Computed values

cubic ZnS; DFT-LDA; average volume per atom: 19.0 Å³ per atom; vs measured: volume = 19.09 Å³/atom (diffraction)
Fe₂PtPd₃Ni₂ (Amm2, orthorhombic), [010] axis strained uniaxially by +1.2%; PET-OMat-S (machine-learned potential); average volume per atom: 13.6 Å³ per atom
Cd₂SbTaAs₄ (Pmm2, orthorhombic); GGA-PBEsol; average volume per atom: 27.7 Å³ per atom
ZrSi₂C₂Sn (P3m1, trigonal); PET-OMat-S (machine-learned potential); average volume per atom: 15.9 Å³ per atom
ordered Ge₀.₃₇₅Si₀.₆₂₅ (Cmm2, orthorhombic); GFN1-xTB (tight binding); average volume per atom: 22.8 Å³ per atom
YSc2Ga2N5 (Imm2), +0.8% uniaxial strain along [001]; PET-OMAD-S+D3(BJ) (machine-learned potential); average volume per atom: 11.0 Å³ per atom
ordered In₀.₇₅Ga₀.₂₅As₀.₇₅Sb₀.₂₅ (Pm, monoclinic); PET-OMAD-S (machine-learned potential); average volume per atom: 28.4 Å³ per atom
Hf₅CN₄ (R3̄m, rhombohedral), (0001) biaxial strain, ε = -0.8%; PET-MAD-S 1.6 (machine-learned potential); average volume per atom: 11.7 Å³ per atom
Pb4SnS2Te3 (C2/m); PET-OMat-S (machine-learned potential); average volume per atom: 31.6 Å³ per atom
CrFe₄Sb₁₀ (P2/m, monoclinic); GGA-PBE; average volume per atom: 21.0 Å³ per atom
4H-Au (P6₃/mmc, hexagonal); r²SCAN; average volume per atom: 17.6 Å³ per atom; vs measured: Au (Fm-3m): volume = 16.88 Å³/atom (293 K, diffraction)
CuPt₂O₃ (I4/mmm, tetragonal); GGA-PBE; average volume per atom: 11.7 Å³ per atom
NbMoCN (P3m1, trigonal); GGA-PBE; average volume per atom: 10.7 Å³ per atom
IrPt3Si4 (Pm); GGA-PBE; average volume per atom: 15.1 Å³ per atom
PSe (P3̄m1, trigonal); PET-OMat-S+D3(BJ) (machine-learned potential); average volume per atom: 19.5 Å³ per atom
Ti₃CN₂ (C2/m, monoclinic), ordered variant in Immm; GGA-PBEsol; average volume per atom: 9.5 Å³ per atom